## rhombohedral WTaAgO6 (R3)
HSE06 results
theoretical energy band gap: 3.34 eV

## hexagonal In2SrP2 (P63/mmc)
G0W0 with spin-orbit coupling results
theoretical energy band gap: 1.12 eV

## Sc2TeO6 (P321)
HSE06 results
theoretical energy band gap: 4.96 eV

## hexagonal Co2La2Br (P-6m2)
r2SCAN results
theoretical energy band gap: 0.00 eV

## BiZrO4 (P-1)
HSE06 results
theoretical energy band gap: 2.11 eV

## HgCrTeO6 (P312)
HSE06 results
theoretical energy band gap: 2.06 eV

## trigonal ordered MoSe0.5S1.5 (P3m1)
HSE06 results
theoretical energy band gap: 1.17 eV
experiment: MoSe0.5S1.5 (alloy, P63/mmc): optical gap = 1.79 eV (1 layer, photoluminescence)

## orthorhombic Hg3As2O8 (Cmce)
HSE06 results
theoretical energy band gap: 2.57 eV